## TiO<sub>2</sub> (Fd-3m, No. 227)
CHGNet 0.3.0+D3(BJ) (machine-learned potential) results
volume: 24.6 Å³ per atom
lab value: TiO2 (P42/mnm): volume 10.39 Å³/atom (300 K, diffraction)

## SnMoSe2Te2, sheet
GGA-PBE results
work function: 5.05 eV